First-principles data

Compound & Symmetry & Method & Mean atomic volume [Å³/atom] & expt. \\
\hline
Ge3C & P-4m2 & PET-OMAD-S (machine-learned potential) & 16.8 & - \\
Sn$_{3}$SbAs$_{2}$ & #71 & PET-OMAD-S (machine-learned potential) & 24.9 & - \\
CoAg & #187 & DFT (LDA) & 13.3 & - \\
GaInS$_{3}$ & #148 & revPBE+D3(BJ) & 19.8 & - \\
ZnGeSb$_{2}$ & #115 & rev-vdW-DF2 & 24.9 & - \\
ZrTi2N3 & P2/m & DFT (PBEsol) & 10.2 & - \\
Al6P2As3Sb & Cm & PET-MAD-S 1.6 (machine-learned potential) & 23.1 & - \\
HfZrNbN3 & Imm2 & PET-OMAD-S (machine-learned potential) & 11.2 & - \\
ScInAlGaO$_{6}$ & #146 & MACE-MPA-0 (machine-learned potential) & 10.9 & - \\
Ge$_{18}$SnSi & #8 & GFN1-xTB (tight binding) & 24.6 & - \\
M'-type YTaO$_{4}$ & - & DFT (PBEsol) & 12.1 & volume 12.21 Å³/atom (diffraction) \\
ZnHf2N3I & P4/mmm & DFT (r2SCAN) & 15.0 & - \\